Calculated properties

formula & space group & system & functional & result & experimental value \\
\hline
Ti4Nb3Al9 & P4/mmm & -3% biaxial strain in the (001) plane & GGA-PBE & density of states within about 0.4 eV of the Fermi level 0.627 states/eV per atom & - \\
tetragonal GaSrSO$_{2}$ & P4/mmm & - & DFT-LDA & density 5.035 g/cm³; mean distance to the nearest neighbour 2.217 Å; lattice constant a 3.976 Å; lattice constant c 4.619 Å; mean distance from the Ga site to its 4 nearest neighbours 1.988 Å & - \\
Cu & - & - & MEAM (force field) & volume 11.8 Å³ per atom & volume 11.81 Å³/atom (diffraction) \\
LiAg2Sb & Fm-3m & - & r²SCAN & volume 19.1 Å³ per atom & - \\